Calculated properties

compound  symmetry  system  theory  remark  result  experimental value
CsCl-type FeSi  -  +1% biaxial strain in the (001) plane  TPSS  doubtful  avg. Fermi velocity vF 1.642 10⁵ m/s  -
WRh2Al  I4/mmm  -  PBEsol  -  enthalpy of formation -0.4 eV per atom  -
Ba2Sb2O7  Imma  -  WC  -  calculated band-gap energy 1.1 eV  -
K2SrCd2S4  C2/m  -  PET-OMat-S+D3(BJ) (machine-learned potential)  -  Debye temperature derived from elastic moduli 219.1 K  -
SiGe  Fmmm  -1% biaxial strain in the (001) plane  PET-OMAD-S (machine-learned potential)  -  elastic strain energy 1.922 meV atom⁻¹; mean in-plane stress σ∥ (positive = tensile) -1.383 GPa  -
FeB  Cmcm  -  BEEF-vdW  -  mean density of states in a window of roughly ±0.2 eV centred on EF 0.718 states/eV per atom; avg. Fermi velocity vF 3.000 10⁵ m/s; near-EF spin polarization -45.85 %; maximum site-projected spin moment 1.608 μ_B  FeB (Pnma): ordered moment = 1.1 μB (for Fe, 4 K, magnetisation)
ZrGeO4  Cmmm  -1.5% biaxial strain in the (001) plane  DD-PBE0  -  calculated band-gap energy 3.6 eV  -
SrPb2O2I2  C2/m  +2% biaxial strain in the (001) plane  r2SCAN+rVV10  -  elastic strain energy 4.413 meV atom⁻¹; mean in-plane stress σ∥ (positive = tensile) 1.252 GPa  -